PBE+U predicts that Be2Y2MnO7 (P-421m) has a magnetization M of 0.25 μB/atom. PET-OMat-S (machine-learned potential) gives Nb4Zn3Al6Si3 (Pmm2) (remark: without LO-TO splitting) a maximum zone-center phonon frequency (no LO-TO splitting) of 373 cm-1. GGA-PBEsol gives Sr2TiPbO6 (P4/mmm) (in the Ba2TiPbO6 lattice) a mean nearest-neighbour distance of 2.181 Å and a mean Sr-site bond distance (CN = 12) of 2.918 Å. GGA-PBEsol predicts that TaNbO5 (Pmc21) ((010) in-plane biaxial strain of -1.2%) has a lowest zone-centre optic mode frequency (negative when imaginary) of 54.64 cm-1, a direction-averaged optical dielectric constant of 4.293 and a direction-averaged n(0) of 2.072. GGA-PBEsol predicts that ZrC (P63mc) (-2% biaxial strain in the (0001) plane) has an effective mass of electrons of 0.35 m_0. GGA-PBEsol predicts that Li2MnF4 (Cmmm) (-2% biaxial strain in the (001) plane) has a magnetization M of 0.71 μB/atom. EDIP (force field) predicts that SiC (P3m1) ((10-10) in-plane biaxial strain of +1.5%) has a strain energy of 6.990 meV atom⁻¹ and a ⟨σ∥⟩ (tension positive) of 7.064 GPa. PBE+U gives CsK2VF7 (P4/mbm) an atomic volume of 18.2 Å^3/atom. DFT-LDA predicts that PbSnO3 (Amm2) has a lowest zone-centre optic mode frequency (negative when imaginary) of -64.26 cm-1. GGA-PBEsol predicts that rock-salt LiCl (Fm-3m) (remark: doubtful; without LO-TO splitting) has a maximum zone-center phonon frequency (no LO-TO splitting) of 209 cm-1. Experiment gives LiCl (Fm-3m) a highest zone-centre phonon of 201 cm⁻¹ (film, far-infrared transmission). GGA-PBEsol gives TaNb2VO10 (Pm) (-1.5% [100] uniaxial strain, lateral dimensions fixed) a strain energy of 2.899 meV atom⁻¹ and a uniaxial stress σ (positive in tension) of -4.385 GPa. GLLB-SC predicts that HfSi5N8 (Pm) has an effective mass of electrons of 0.92 m_0. GGA-PBE predicts that Sn2GeSiO8 (Cmmm) (remark: doubtful) has an ε(0) of 14.2. GGA-PBE predicts that KRbVF6 (F-43m) has a formation energy per atom of -2.88 eV per atom. GGA-PBE predicts that NbSi3CGe3 (R3m) has a computed Eg of 0.00 eV. r²SCAN predicts that Zn5S4Se (I-4m2) (+1.2% biaxial strain in the (001) plane) has an effective mass of electrons of 0.18 m_0. r²SCAN gives InP a formation energy per atom of -0.38 eV per atom. Measurements on it find a formation enthalpy of -88.7 kJ/mol, or -0.46 eV/atom (298 K). MS2 gives zinc-blende GaBi (ε_[001] = +0.8%, uniaxial) a computed Eg of 0.00 eV. GW (G₀W₀@PBEsol) predicts that BN (Fmm2) (-3% [001] uniaxial strain, lateral dimensions fixed) has a computed Eg of 5.22 eV. When unstrained BN (hexagonal, P63/mmc) is measured, the band gap is 6.0 eV. r²SCAN predicts that Ba3HfTi2O9 (Amm2) has an effective mass of electrons of 0.97 m_0. PW91 gives Cd2Hg2STe3 (Pm) (+2.4% (100) biaxial strain, out-of-plane dimension fixed) a strain energy of 10.23 meV atom⁻¹ and a ⟨σ∥⟩ (tension positive) of 1.924 GPa. DFT-LDA predicts that Fe2Co3Ni3 (Pmmm) (+2.4% uniaxial strain along [100]) has a computed Eg of 0.00 eV. PBE+D3(BJ) gives ZrCl3 (P63/mcm) (-3.6% (10-10) biaxial strain, out-of-plane dimension fixed) (remark: doubtful: the average over energy may be far from the value at the Fermi level itself, and can even change the other way) a density of electronic states g(E) within roughly 0.2 eV on either side of the Fermi level of 0.354 states/eV per atom. MACE-MPA-0 (machine-learned potential) gives C15 CaIr2 a formation energy per atom of -0.46 eV per atom. GGA-PBEsol predicts that SnGe (I-4m2) ((001) in-plane biaxial strain of +1.6%) has an atomic volume of 29.1 Å^3/atom. DFT-LDA predicts that ZrWSiN (R3m) (at 15 GPa) has a volumetric change of -5.987 %. GGA-PBE predicts that MgMn3Se4 (P-4m2) has a magnetization M of 0.00 μB/atom. GGA-PBE predicts that Sn2Si3C2Ge3 (R3m) ((0001) in-plane biaxial strain of +1.2%) has a density of electronic states g(E) within roughly 0.2 eV on either side of the Fermi level of 0.071 states/eV per atom, a strain energy of 2.687 meV atom⁻¹ and a ⟨σ∥⟩ (tension positive) of 1.919 GPa. SevenNet-l3i5+D3(BJ) (machine-learned potential) predicts that ScInY2O6 (R3) has a c44 of 62.38 GPa, a Poisson's ratio (Voigt–Reuss–Hill average) of 0.319, an aggregate compressional wave velocity VP of 6.536 km s⁻¹, a polycrystalline transverse sound velocity of 3.367 km s⁻¹ and a Debye temperature from elastic constants of 472.8 K. PW91 predicts that YGa2N3 (P-3m1) has a computed minimum vertical band gap of 1.382 eV. r²SCAN predicts that Cd3SeTe2 (P3m1) has a formation energy per atom of -0.61 eV per atom. GGA-PBEsol predicts that Pd4SiGe (P-6m2) has a lattice parameter a of 4.209 Å, a length of lattice vector c of 5.579 Å, a mass density of 10.21 g/cm^3, a mean nearest-neighbour distance of 2.538 Å, a shortest Si–neighbor distance in the first coordination shell of 2.430 Å and a distance from Si to its farthest first-shell neighbor of 2.430 Å.